Calculated properties

When a 2D sheet of WMoTe₄ (Pmn2₁) (layer number N = 1) is calculated with LDA (remark: doubtful: it includes the strain energy of another functional's geometry), the formation energy is -0.05 eV per atom.
As measured, bulk ZrO2 (monoclinic, P21/c) has a smallest direct gap of 5.3 eV (electron energy loss spectroscopy). We ran HSE06@PBE on monoclinic ZrO₂(010) surface (P2₁/c) (10.5-Å-thick slab) and found that its theoretical smallest direct gap is 3.517 eV.
When BaSrCaReS₆ (I4̄) is calculated with r2SCAN (remark: doubtful: the average over energy may be far from the value at the Fermi level itself, and can even change the other way), the density of states within about 0.4 eV of the Fermi level is 0.434 states/eV per atom.
When Si₄Ge₂CSn (P3m1) is calculated with GFN1-xTB (tight binding), the volume is 20.2 Å³ per atom.
When Sb substituting for Se (next to 1 Nb and 2 W) in NbWSe4 (Pmma) (1 in 16) is calculated with PBE+D3(BJ), the substitution energy is 1.78 eV.
We ran PBE+D3(BJ) on a 2D sheet of 4H-SnS₂ (N = 3 layers) and found that its cleavage energy is 0.33 J/m².
When SnSi₃(100) surface (Pmn2₁) (H-terminated 6.0 Å slab) is calculated with PBEsol, the surface energy relative to the bulk and H2 molecules is 0.207 J/m².
When Si3N4 (phase not stated) is measured, the mean surface energy is 1.8 J/m² (clean powder surface). We ran r2SCAN+D3(BJ) on β-Si₃N₄(0001) surface (5.8-Å-thick slab) and found that its surface energy is 3.14 J/m².
We ran PBEsol on fluorite-type NiSi₂ and found that its density of states within about 0.2 eV of the Fermi level is 0.306 states/eV per atom and its mean Fermi velocity is 6.857 10⁵ m/s.
We ran MEAM (force field) on Fe₂CoNi (I4/mmm) (remark: doubtful: it relaxed to a cell whose proportions differ from the given one's by over 8%) and found that its lowest optical phonon at the zone centre (negative if imaginary) is 167.3 cm⁻¹.
Measurements on GaSe (phase not stated) find a formation enthalpy of -158.99 kJ/mol (298 K). When 4H-GaSe is calculated with vdW-DF2 (remark: doubtful: it includes the strain energy of another functional's geometry), the formation energy is -0.54 eV per atom.
When In₃PAs₂(112̄0) surface (P3m1) (6.4-Å-thick slab) is calculated with HSE06, the electron affinity is 4.37 eV.